DFT results

According to r2SCAN+rVV10, tetragonal Cd3BeTe4 in I-42m has a formation enthalpy of -0.49 eV atom⁻¹.

According to hybrid DFT (HSE06), Li16Mn7MoTe8O48 in R3 has a formation enthalpy of -1.55 eV atom⁻¹.

According to DFT (PBEsol), cubic Laves phase HfNi2 has a formation enthalpy of -0.50 eV atom⁻¹.

According to HSE06+D3, Bi2Sn2Te5 in P-3m1 has a formation enthalpy of -0.28 eV atom⁻¹.

At the hybrid DFT (HSE06) level, PbO in P4/nmm shows a formation enthalpy of -1.05 eV atom⁻¹. In the lab, PbO (P4/nmm) shows a formation enthalpy of -219.1 kJ/mol (red tetragonal).

According to DFT (PBEsol), monoclinic La2IrO6 in P21/c has a formation enthalpy of -2.31 eV atom⁻¹.

According to r2SCANh, tetragonal Pb16Ti15VO48 in I4/mmm has a formation enthalpy of -2.50 eV atom⁻¹.

According to DFT (r2SCAN), LaMgPd2Al in P4/nmm has a formation enthalpy of -0.78 eV atom⁻¹.

At the DFT (r2SCAN) level, monoclinic ScNb2O6 in P21/c shows a formation enthalpy of -3.14 eV atom⁻¹.

At the DFT (r2SCAN) level, hexagonal YAg2Al3 in P6/mmm shows a formation enthalpy of -0.36 eV atom⁻¹.

According to r2SCAN+rVV10, B1 calcium polonide has a formation enthalpy of -1.64 eV atom⁻¹.

According to DFT (r2SCAN), tetragonal Ni7GaAs2 in I4/mmm has a formation enthalpy of -0.25 eV atom⁻¹.

According to r2SCAN+rVV10, monoclinic SiSeS in P21/c has a formation enthalpy of -0.62 eV atom⁻¹.

According to r2SCAN+rVV10, CO2 in Pa-3 has a formation enthalpy of -1.38 eV atom⁻¹.

According to DFT (r2SCAN), ternary skutterudite Ge3Ir2S3 in R-3 has a formation enthalpy of -0.59 eV atom⁻¹.

At the HSE06+D3 level, tetragonal Ga2SbP in I-42d shows a formation enthalpy of -0.31 eV atom⁻¹.

At the DFT (r2SCAN) level, cubic CaPd7 in Fm-3m shows a formation enthalpy of -0.28 eV atom⁻¹.

At the r2SCAN+rVV10 level, trigonal TiNi3Al2 in P-3m1 shows a formation enthalpy of -0.63 eV atom⁻¹.

At the DFT (r2SCAN) level, cubic Mo3Zn3C in Fd-3m shows a formation enthalpy of -0.12 eV atom⁻¹.

At the DFT (r2SCAN) level, orthorhombic YRhCd2 in Cmcm shows a formation enthalpy of -0.50 eV atom⁻¹.

At the DFT (r2SCAN) level, YNiAl3 in Pnma shows a formation enthalpy of -0.63 eV atom⁻¹. In experiments on it, the formation enthalpy is -299 kJ/mol, or -0.6198 eV/atom (high-temperature direct synthesis calorimetry).

At the DFT (r2SCAN) level, orthorhombic CuMg2GaS4 in Pmn21 shows a formation enthalpy of -1.16 eV atom⁻¹.

According to HSE06+D3, matlockite-type strontium fluorobromide in P4/nmm has a formation enthalpy of -3.35 eV atom⁻¹.

At the DFT (r2SCAN) level, monoclinic Ca2RhIrO6 in P21/c shows a formation enthalpy of -1.91 eV atom⁻¹.

At the r2SCAN+rVV10 level, hexagonal Cs6K3AlSb4 in P63/mmc shows a formation enthalpy of -0.64 eV atom⁻¹.

At the DFT (r2SCAN) level, tetragonal FeNi4Pt4 in I4/mmm shows a formation enthalpy of -0.20 eV atom⁻¹.

At the r2SCAN+rVV10 level, trigonal PbAc2I2 in P-3m1 shows a formation enthalpy of -1.37 eV atom⁻¹.

According to r2SCAN+rVV10, orthorhombic MoI2 (molybdenum diiodide) in Cmce has a formation enthalpy of -0.44 eV atom⁻¹. In the lab, MoI2 (Cmce) shows a formation enthalpy of -105 kJ/mol.

According to r2SCANh, monoclinic ErY7Ta24N48 in Cm has a formation enthalpy of -1.39 eV atom⁻¹.

At the r2SCAN+rVV10 level, rhombohedral NaYbSe2 in R-3m shows a formation enthalpy of -1.77 eV atom⁻¹.

According to r2SCAN+rVV10, rhombohedral Li4Ta3NbO12 in R3 has a formation enthalpy of -2.94 eV atom⁻¹.

According to DFT (r2SCAN), CeIrSiN in P4/nmm has a formation enthalpy of -1.40 eV atom⁻¹.